Task: estimate the DFT-PBEsol result for Sn3Sb2Te6 in C2/m.
Answer: density of states within about 0.4 eV of the Fermi level 0.345 states/eV per atom

Task: estimate the DFT-PBE result for ZnNi3Cr2 in P4/mmm, #123 (remark: doubtful).
Answer: magnetic moment 0.00 μB/atom

Task: estimate the DFT-PBEsol result for Cd3S2Se in P3m1, #156.
Answer: volume 25.9 Å³/atom

Task: estimate the MS2 result for H4NiO2BrCl in Cm, #8 (remark: doubtful).
Answer: electron effective mass 2.00 m_e

Task: estimate the PET-OMat-S (machine-learned potential) result for Pd2Ir2GeSi in P3m1, #156.
Answer: elastic constant C44 72.12 GPa

Q: What does DFT-PBEsol give for α-Sn?
A: The bulk modulus is 43 GPa.
Experiment gives it a bulk modulus of 42.5 GPa (semiconducting form).

Q: What does optB88-vdW give for ReTi3S5Se3 in P3m1, #156 (with the lattice vectors of Mo3ReS5Se3)?
A: The computed band gap is 0.00 eV.

Q: What does SevenNet-l3i5 (machine-learned potential) give for CuCo in P-6m2, #187?
A: The bulk modulus is 199 GPa.

Q: What does DFT-PBE give for Hf2SrSnO6 in Pmm2, #25 (remark: doubtful)?
A: The electron effective mass is 1.24 m_e.

Q: What does DFT-PBE give for PtZrSi in Pnma, #62 (+1.5% shear deformation between [100] and [001])?
A: The mean distance to the nearest neighbour is 2.585 Å, the shortest distance from Zr to its first shell of neighbours is 2.764 Å and the longest distance from Zr to its first shell of neighbours is 3.525 Å.

Task: estimate the DFT-PBEsol result for Ti3LaBa2O8 in P4/mmm, #123 (remark: doubtful: it includes the strain energy of another functional's geometry).
Answer: formation energy -3.12 eV/atom

Task: estimate the DFT-PBEsol result for SnSiO4 in C2221 (+1% biaxial strain in the (001) plane).
Answer: longest distance from O to its first shell of neighbours 1.645 Å

Task: estimate the GFN1-xTB (tight binding) result for GeSi3 in R3m, #160 (-0.75% isotropic strain within the (0001) plane) (remark: without LO-TO splitting).
Answer: highest zone-center phonon 454 cm-1
Experimentally, Si0.75Ge0.25 (diamond-type random alloy, Fd-3m) has a highest zone-centre phonon of 502 cm⁻¹ (film, 300 K, Raman scattering).

Task: estimate the rev-vdW-DF2 result for CdI2-type TiTe2.
Answer: formation energy -0.72 eV/atom
Experimentally, it has a formation enthalpy of -0.736 eV/atom.

Q: What does PET-OMat-S (machine-learned potential) give for an isolated sheet of MoWO6 (biaxial strain ε∥ = +1.5%)?
A: The energy relative to the unstrained cell is 5.811 meV/atom and the mean in-plane stress, positive in tension is 3.318 N/m.

Q: What does PET-OMAD-S (machine-learned potential) give for Bi2O2Se in I4/mmm (-4.5% uniaxial strain along [001])?
A: The volume is 17.7 Å³/atom.
As measured, unstrained Bi2O2Se (I4/mmm) has a volume of 18.49 Å³/atom (diffraction).

Task: estimate the hybrid DFT (HSE06) result for Li6SiWTe8 in P-42m, #111 (remark: doubtful: the gap is so narrow that the bands may be crossed or inverted).
Answer: computed band gap 0.13 eV

Q: What does hybrid DFT (HSE06) give for NbTaO5 in I4mm, #107?
A: The computed smallest direct gap is 2.649 eV.

Q: What does DFT-PBEsol give for SnHf4O10 in C2/m, #12?
A: The mean distance from the Sn site to its 8 nearest neighbours is 2.189 Å.

Task: estimate the PBE+U result for NiMg2As2O8 in P2_1/c, #14.
Answer: volume 13.7 Å³/atom

Q: What does DFT (LDA) give for CdZn6O7 in Imm2 (+1.6% biaxial strain in the (010) plane) (remark: doubtful: the gap is so narrow that the bands may be inverted)?
A: The electron effective mass is 0.07 m_e.

Q: What does DFT-PBE give for Hg5S2Se2Te in C222, #21?
A: The formation energy is -0.18 eV/atom.

Q: What does DFT-PBEsol give for GeSi3O8 in Immm, #71 (+1.5% isotropic strain within the (010) plane)?
A: The volume is 8.4 Å³/atom.

Q: What does DFT-PBE give for FeNiB2 in Pmn21 (+1.5% uniaxial strain along [100], other dimensions held) (remark: doubtful)?
A: The density of states within about 0.2 eV of the Fermi level is 0.327 states/eV per atom.